Calculated properties

According to HSE06 hybrid DFT, Va_O× in bixbyite Mn₂O₃ (space group Ia3̄) (40-atom supercell) has a computed largest Eg near the Fermi energy of 0.545 eV, a computed energy of the lowest unoccupied state relative to the highest occupied state of 0.545 eV, a total magnetic moment per cell of 64 μ_B and a largest local spin magnetic moment μ_spin of 4.260 μ_B. Measurements on Mn2O3 (Ia-3) find a band gap of 1.4 eV (film, optical absorptance).
At the HSE06 hybrid DFT level, In2GeSiO7 (space group Cm) shows a computed largest Eg near the Fermi energy of 4.289 eV and a computed energy of the lowest unoccupied state relative to the highest occupied state of 4.289 eV.